Computed values

Task: estimate the r2SCAN result for Eu2FeH6 (space group Fm-3m, No. 225).
Answer: bulk modulus K 60 GPa

Q: What does PBEsol give for Li4SnS4 (lithium orthothiostannate) (space group C2, No. 5)?
A: The net magnetization is 0.00 μ_B/atom.

Q: What does r2SCAN give for Rb3RhH4 (space group I4/mmm, No. 139)?
A: The mass per unit volume is 4.00 g/cc, the ΔE vs. competing phases is 35 meV/atom and the atomization energy per atom is 2.42 eV per atom.

Task: estimate the HSE06 result for K2Cd2O3 (space group P21/c).
Answer: calculated VBM–CBM gap 1.93 eV

Task: estimate the HSE06 result for BaSn2As2 (space group P-3m1, No. 164).
Answer: calculated VBM–CBM gap 0.19 eV

Task: estimate the r2SCAN+U fit to orders result for RbCrF3 (space group P3_121, No. 152) (transition: Curie).
Answer: Curie–Weiss temperature Θ_CW from exchange parameters fitted to magnetic orderings 135 K, width of the magnon spectrum from mapping the energies of magnetic orders onto a spin model 33 meV and spin stiffness D (fit to magnetic orderings) 34 meV Å²
Experiment gives RbCrF3 (phase not stated) a Curie-Weiss temperature of 0 K (fitted 60-570 K).

Task: estimate the r2SCAN+U result for Mn3Fe2SiO8 (space group R3m, No. 160).
Answer: calculated minimum direct band gap 2.06 eV

Q: What does PBE give for Sr2CrMoO6 (space group Fm-3m, No. 225)?
A: The highest magnetic moment on any atom is 2.00 μ_B, the magnetic polarization J is 0.19 T, the unsigned degree of spin polarisation at E_F is 100 % and the lowest energy among non-FM spin configurations, referenced to FM is 176 meV per magnetic atom.

Task: estimate the PBE result for KNbF6 (potassium hexafluoroniobate) (space group Fm-3m, No. 225).
Answer: cell volume per atom 24.5 Å3/atom
Experiment gives KNbF6 (P-4c2) a volume of 16.85 Å³/atom (diffraction).

Task: estimate the r2SCAN result for Sr4HfRu3O12 (space group P2_1/c, No. 14).
Answer: net magnetization 0.30 μ_B/atom

Q: What does r2SCAN+U+rVV10 give for MnCr2O8 (space group P-3, No. 147) (remark: the magnetic order is undecided)?
A: The net magnetization is 0.27 μ_B/atom.

Q: What does r2SCAN give for CuTaO3 (space group C2/m)?
A: The ΔH_f is -2.28 eV per atom.